A 2D sheet of monoclinic ordered Hf₀.₈Zr₀.₂Se₂ (C2/m) (2 layers thick) was studied in rev-vdW-DF2, where its orientationally averaged effective hole mass (harmonic average) equals 0.178 m₀.
Within WC, monoclinic TaWCN (Cm) is found to have an atomic volume of 10.6 Å^3/atom.
In experiments on P3N5 (Imm2), the volume is 9.25 Å³/atom (diffraction). γ-P₃N₅ was studied in r2SCAN, where its atomic volume equals 9.3 Å^3/atom.
Within r2SCAN, the (010) surface of Mg2Bi (Amm2) (5.3 Å film) (remark: doubtful: it includes the strain energy of another functional's geometry) is found to have a surface energy of 0.53 J/m^2.
Within PBEsol, neutral interstitial Li (Liᵢ) in zinc-blende CdO (32-atom supercell, O-rich conditions) (remark: doubtful) is found to have a formation enthalpy of -2.08 eV.
In the lab, Ga0.25Al0.75As (alloy, F-43m) shows a smallest direct gap of 2.42 eV (300 K, Schottky barrier photoresponse). Within PBE, monoclinic ordered Ga₀.₂₅Al₀.₇₅As (Cm) is found to have a calculated lowest direct bandgap of 1.180 eV.
Within r2SCAN, the (010) surface of Pt2Mo-type VNi2 (Immm) (5.3 Å film) is found to have a calculated VBM–CBM gap of 0.00 eV.
A neutral missing Ti atom (v(Ti)) (site 2 of 3) in rhombohedral Ti₅C₂N₃ (R3̄m) (simulation box of 40 atoms) was studied in PBE, where its electronic DOS in a window of about ±0.4 eV centered on the Fermi energy equals 0.266 states/eV per atom.
tetragonal WTiO₄(100) (I4̄m2) (slab thickness = 5.9 Å) was studied in r2SCAN, where its work function φ equals 4.52 eV.
Within HSEsol, a neutral missing Pb atom (v(Pb)) (6-fold site) in monoclinic Pb₃ZrTi₂O₉ (Pm) (simulation box of 30 atoms) is found to have a calculated occupied-unoccupied gap of 1.698 eV.
Measurements on SiO2 (amorphous) find an electron affinity of 0.9 eV (300 K, approximate). Within HSE06@PBE, a (110) slab of orthorhombic tridymite (SiO₂) (C222₁) (slab thickness = 13.1 Å) is found to have an electron affinity of 4.31 eV.
Within PBE, a 2D sheet of orthorhombic CrGaS₂Br₂ (Pmm2) (1L) (remark: doubtful) is found to have an electron affinity of 5.57 eV.
Within PBEsol0, a 2D sheet of trigonal GeSSe (P3m1) (4 layers thick) (remark: doubtful: the step to a band edge, which was taken from another method's bands, may not hold here) is found to have a calculated lowest direct bandgap of 1.309 eV.
hexagonal ordered FeSe₀.₅Te₀.₅ (P6̄m2) was studied in PET-OMat-S (machine-learned potential), where its bulk modulus equals 60 GPa.
CuPt-ordered GaAs₀.₅Sb₀.₅ was studied in PBEsol, where its atomic volume equals 25.6 Å^3/atom.
Sb substituting for Te (site 2 of 4) in a sheet of WMoTe4 (1 in 24) was studied in r2SCAN (remark: doubtful), where its work function φ equals 4.77 eV.
orthorhombic FeCoPtNi (Pmmm) was studied in PBEsol, where its electronic DOS in a window of about ±0.4 eV centered on the Fermi energy equals 0.840 states/eV per atom, its spin polarization near E_F equals -39.79 %, its Voigt–Reuss–Hill shear modulus equals 115.4 GPa, its VRH Young's modulus equals 296.8 GPa, its highest spin moment of any atom equals 2.844 μB and its Poisson's ratio (Hill) equals 0.286.
Within PBEsol, tetragonal NiSi₂(100) (I4/mcm) (slab thickness = 11.0 Å) is found to have an average distance from each atom to its closest neighbor of 2.335 Å, a distance between the top and bottom atomic planes of the slab of 9.818 Å and a shortest interatomic contact of 2.309 Å.
Within PBE, monoclinic ordered AlAs₀.₂₅P₀.₂₅Sb₀.₅ (Cm) is found to have a bulk modulus of 60 GPa.
Within r2SCAN, a neutral missing F atom (v(F)) in silver subfluoride (Ag₂F) (simulation box of 27 atoms) is found to have an electronic DOS in a window of about ±0.4 eV centered on the Fermi energy of 0.136 states/eV per atom.
A neutral missing O atom (v(O)) in corundum-type In₂O₃ (30-atom supercell, O-rich conditions) was studied in PBE, where its formation enthalpy equals 3.63 eV.
Within rSCAN, a neutral missing Ge atom (v(Ge)) (next to 2 Se and 1 Te) in monoclinic ordered GeS₀.₂₅Se₀.₅Te₀.₂₅ (Pm) (32-atom cell, μ_i = μ_i(pure element)) (remark: doubtful: it includes the strain energy of another functional's geometry) is found to have a formation enthalpy of 0.96 eV.
tetragonal TaCo₂Al (P4/mmm) was studied in PBE, where its unit cell dimension a equals 4.212 Å, its lattice parameter c equals 2.990 Å, its crystal density equals 10.20 g/cm^3, its average distance from each atom to its closest neighbor equals 2.583 Å and its average distance d_avg from Al to the 12 nearest atoms equals 2.715 Å.
Within LDA, normal spinel MgAl₂O₄ is found to have a calculated VBM–CBM gap of 5.11 eV.
orthorhombic BiTaTe₄ (Pmn2₁) was studied in SevenNet-0 (machine-learned potential) (remark: doubtful: it relaxed to a cell whose proportions differ from the given one's by over 8%), where its formation enthalpy equals -0.27 eV/atom.
monoclinic MgGeO₃(100) (C2/m) (slab thickness = 16.0 Å) was studied in MACE-MPA-0+D3(BJ) (machine-learned potential), where its surface energy equals 1.12 J/m^2.
monoclinic TiVP₂Te₆ (C2) was studied in rVV10, where its atomic volume equals 29.1 Å^3/atom.
Within PBEsol, a 2D sheet of InGa₂Te₃ (remark: doubtful: the cell and its end members may not have kept one structure) is found to have an enthalpy of mixing from the two-dimensional end members GaTe and InTe of the same structure type of 4.937 meV atom⁻¹.
I substituting for Te in MnTe (P63/mmc) (1 in 16) was studied in PBEsol, where its electronic DOS in a window of about ±0.4 eV centered on the Fermi energy equals 1.116 states/eV per atom, its spin polarization near E_F equals -36.59 %, its total magnetization of the cell equals 41.2 μB and its highest spin moment of any atom equals 3.087 μB.
Within r²SCAN+rVV10, Pb replacing In (Pb(In)) in rhombohedral InGaMgO₄ (R3m) (1 out of 4) (remark: doubtful) is found to have a total magnetization of the cell of 0.125 μB and a highest spin moment of any atom of 0.021 μB.
Within PBE, trigonal WTiN₂ (P3̄m1) is found to have an electronic DOS in a window of about ±0.2 eV centered on the Fermi energy of 0.223 states/eV per atom.
orthorhombic Hf₃Co₂RuB₃ (Amm2) was studied in PBEsol, where its formation enthalpy equals -0.74 eV/atom.